rVV10 run on orthorhombic GeS (space group Pnma), sheet, 1 layer finished: theoretical band gap Eg = 1.75 eV; vs expt.: GeS (Pnma): band gap = 1.6 eV (nanostructure, 60 layers, absorption edge)